rock-salt InN (space group Fm-3m), (001) surface, 4.7 Å film / GGA-PBEsol (remark: doubtful) / work function: 4.33 eV
Tl<sub>2</sub>O (thallium(I) oxide), neutral Tl vacancy in a sheet, 36-atom cell / DFT-LDA / work function: 4.89 eV
Co2ZnSn (space group P4/mmm), (110) surface, 4.3 Å film / GGA-PBE / work function: 4.40 eV
Sr3Hg2 (space group P4/mbm), (100) surface, 13.7 Å film / GGA-PBE / work function: 2.78 eV
K2Au3 (space group Immm), (100) surface, 7.3 Å film / GGA-PBEsol / work function: 3.23 eV
Co<sub>2</sub>NiSi<sub>6</sub> (1 0 0) surface (space group Immm, #71), 5.6 Å film / GGA-PBEsol / work function: 4.95 eV
TiMoN (1 1 0) surface (space group I4<sub>1</sub>md, #109), 4.4 Å film / GGA-PBEsol / work function: 3.71 eV
oP10-iron tetraboride (0 0 1) surface, 4.5 Å film / r²SCAN (remark: doubtful) / work function: 5.42 eV
ZrTiSe<sub>2</sub>Te<sub>2</sub> (space group Pm, #6), free-standing 2D crystal, 2 layers / PBE+D3(BJ) (remark: doubtful) / work function: 4.86 eV
RhGe (space group P63mc), (11-20) surface, 5.6 Å film / GGA-PBE / work function: 4.32 eV
C (carbon) (space group Fmmm, #69), free-standing 2D crystal, 2 layers / r2SCAN+rVV10 / work function: 4.33 eV; vs lab value: C (P63/mmc): work function 4.8 eV (film, 7 layers, Kelvin probe force microscopy in ultra-high vacuum)
MoGeSi (1 0 0) surface (space group I4mm, #107), 11.5 Å film / GGA-PBE / work function: 4.70 eV
NbAl (0 1 0) surface (space group Cmmm, #65), 6.4 Å film / GGA-PBEsol / work function: 4.16 eV
KCO2 (space group Pbam), (010) surface, 16.6 Å film / GGA-PBEsol / work function: 3.94 eV
TiPS<sub>3</sub> (space group R-3, #148), free-standing 2D crystal, 3 layers / optB86b-vdW / work function: 4.38 eV
Ta<sub>2</sub>NbGe<sub>6</sub> (0 0 1) surface (space group C222, #21), 13.6 Å film / GGA-PBE / work function: 4.38 eV